DFT results

crystal & space group & system & theory & remark & result & measured \\
\hline
Tm$_{3}$O$_{4}$Cl & No. 63 & - & hybrid DFT (HSE06) & 4f levels left out & computed band gap 5.77 eV & - \\
hexagonal BaAl2O4 & P63 & - & DFT (r2SCAN) & - & computed band gap 4.76 eV & optical gap 6.5 eV (roughly, at 10 K, by ultraviolet excitation spectroscopy, on a powder) \\
CdNiAlO$_{4}$ & No. 15 & - & DFT (r2SCAN) & the magnetic order is undecided & largest atomic moment 0.87 μB; magnetisation 0.00 T; lead of parallel spins over the best other order -1 meV per magnetic atom & - \\
Na$_{6}$MnTe$_{4}$ & No. 186 & - & r²SCAN+rVV10 & - & net moment 0.00 μB/atom & - \\
Nb$_{2}$NiSi$_{2}$ & No. 12 & (11-2) slab, spin-unpolarized & DFT (r2SCAN) & - & surface energy 2.43 J/m2 & - \\
MgZn$_{3}$Se$_{4}$ & No. 215 & - & DFT (r2SCAN) & - & electronic permittivity by r2SCAN 5.78 & - \\
NaNi$_{2}$S$_{2}$ & No. 164 & (0001) slab, slab: large & BEEF-vdW, on RPBE's structures & - & adsorption energy of Cl by BEEF-vdW -2.09 eV & - \\
Ta4MoFe & P4/mmm & - & DFT (r2SCAN) & - & largest atomic moment 1.64 μB; magnetisation 0.00 T; size of the spin polarisation at Fermi level 0.00 %; lead of parallel spins over the best other order -8 meV per magnetic atom & - \\
Cs$_{3}$In$_{2}$Cl$_{9}$ & No. 167 & - & hybrid DFT (HSE06) & - & energy of formation -1.70 eV/atom & - \\
D022 Mn$_{3}$Ge & - & (112) slab & RPBE & on (112), next to Ge and Mn & energy of N2's fragments side by side in RPBE -0.34 eV & - \\
Ca$_{6}$PbO$_{8}$ & No. 225 & - & hybrid DFT (HSE06) & - & computed band gap 3.46 eV & - \\
SrV$_{2}$O$_{5}$ & No. 59 & (021) slab & HSE06, as a correction to r²SCAN+rVV10 & about 1.3 eV less on a face of like energy & ionisation energy by HSE06 6.58 eV; electron affinity by HSE06 3.36 eV & - \\